CrSn(PO4)2 (P21/m) was studied in r2SCAN+U, where its volume equals 12 Å³ per atom. Within DFT (r2SCAN), BeLi2SiO4 (I-4) is found to have a volume of 9 Å³ per atom. Measurements on BeLi2SiO4 (Pc) find a volume of 8.88 Å³/atom (diffraction). Nb3Sb (Pm-3n) was studied in DFT (r2SCAN), where its volume equals 18 Å³ per atom. Experiment gives Nb3Sb (Pm-3n) a volume of 18.24 Å³/atom (diffraction). La2PbHO (P4/nmm) was studied in r2SCAN+rVV10, where its volume equals 22 Å³ per atom. Within r2SCAN+rVV10, C6H4B2O4 (Pbca) is found to have a volume of 10 Å³ per atom. Experiment gives it a volume of 10.49 Å³/atom (150 K, diffraction). ordered HgSe0.8S0.2 (R3m) was studied in r2SCAN+rVV10, where its volume equals 28 Å³ per atom. ordered AcHg0.5Cd0.5 (Fm-3m) was studied in DFT (r2SCAN), where its volume equals 33 Å³ per atom. Within DFT (r2SCAN), NiFe53 (R32) is found to have a volume of 12 Å³ per atom. Within r2SCAN+rVV10, BiCu2O4 (I41/a) is found to have a volume of 11 Å³ per atom. Hf27BC26 (Fm-3m) (no spin) was studied in DFT (r2SCAN), where its volume equals 13 Å³ per atom. Within r2SCAN0, ZnSr11Ba24O36 (Pm) is found to have a volume of 20 Å³ per atom. Within r2SCAN+rVV10, AgCs (R-3m) is found to have a volume of 50 Å³ per atom.